Simulation summary

Compound; Space group; Case; Theory; Remark; Result; experimental value
rhombohedral ordered Al0.8Ga0.2N; R3m; -0.8% (0001) biaxial strain; PBEsol; -; mean atomic volume 10.5 Å^3/atom; -
monoclinic Sb2FeAlO6; C2/m; -; MACE-MPA-0 (machine-learned potential); -; mean atomic volume 12.3 Å^3/atom; -
orthorhombic ordered Sn0.25Ge0.25Si0.5O2; Cmmm; -1.6% (001) biaxial strain; PBE; -; "lattice constant a 6.119 Å; unit-cell parameter b 6.268 Å; length of lattice vector c 5.856 Å; crystallographic density Dx 5.553 g/cm^3; mean NN distance 1.831 Å; shortest bond length from Sn to its first coordination sphere 2.014 Å"; -
tetragonal ordered LiTa0.5Nb0.5S3; P4/m; external pressure of 6 GPa; PBE; -; density of states within about 0.2 eV of the Fermi energy 0.196 states/eV per atom; -
rhombohedral Li6MoO6; R-3; -; HSE06@PBE; -; calculated bandgap energy 4.30 eV; -
monoclinic ordered Cd0.25Zn0.75Se0.75Te0.25; Cm; -; PBEsol; -; "lattice constant a 15.40 Å; unit-cell parameter b 4.117 Å; length of lattice vector c 7.159 Å; crystallographic density Dx 5.555 g/cm^3; mean NN distance 2.506 Å; conventional unit-cell parameter β 117.6 deg"; -
orthorhombic Ti3MoCN; Imm2; [010] axis strained uniaxially by +1.5%; PBEsol; -; "density of states within about 0.2 eV of the Fermi energy 0.456 states/eV per atom; energy relative to the unstrained structure 2.731 meV atom⁻¹; uniaxial stress (+ tensile, − compressive) 4.984 GPa"; -
monoclinic Ni3Cu3Sn2; Pm; -3% (001) biaxial strain; LDA; -; "density of states within about 0.2 eV of the Fermi energy 0.454 states/eV per atom; energy relative to the unstrained structure 16.00 meV atom⁻¹; average of the two in-plane principal stresses (tension taken as positive) -6.125 GPa"; -
Mg4As2O9; P-3c1; -2.4% biaxial strain in the (0001) plane; PBE; -; average electron effective mass 0.40 m_0; -
tetragonal MoNbN2; I4_1/amd; -; PBEsol; -; "crystallographic density Dx 8.834 g/cm^3; mean NN distance 2.154 Å; lattice constant a 4.341 Å; length of lattice vector c 8.651 Å; average nearest-neighbor distance at the 6-coordinate Mo site 2.163 Å"; -
trigonal ordered In0.25Ga0.75Te; P3m1; -; PET-OMAD-S (machine-learned potential); doubtful: it includes the strain energy of another functional's geometry; formation energy from the elements -0.29 eV atom⁻¹; -
monoclinic Mg5ZnO6; C2/m; -; rigid-ion Morse (force field); -; mean atomic volume 9.4 Å^3/atom; -
SnSi3C2Ge2; Cm; -0.5% biaxial strain in the (001) plane; r²SCAN; -; "longest Si bond length in the first coordination shell 2.102 Å; strain along the (001) plane normal 0.317 %"; -
hexagonal GaN; -; -; r2SCAN0; -; calculated bandgap energy 4.23 eV; band gap = 3.5 eV (wurtzite)
monoclinic Ga2AlBP4; Pm; -1.5% (001) biaxial strain; PET-MAD-S 1.6 (machine-learned potential); -; "energy relative to the unstrained structure 5.522 meV atom⁻¹; average of the two in-plane principal stresses (tension taken as positive) -3.339 GPa"; -
TiHfPTe2; -; two-dimensional crystal; RPBE; -; vacuum work function 4.81 eV; -